{"formula": "GaAl3O6", "sg": "R3", "lab value": "GaAl3O6 (alloy, R-3c): band gap 7.88 eV (film, XPS energy-loss onset)", "xc": "PBE0", "calculated electronic band gap [eV]": 7.4}
{"formula": "TaWAs2Cl2", "sg": "P-6m2", "case": "under 2 GPa", "xc": "optB88-vdW", "density of states N(E) averaged over approximately E_F ± 0.2 eV [states/eV per atom]": 0.520}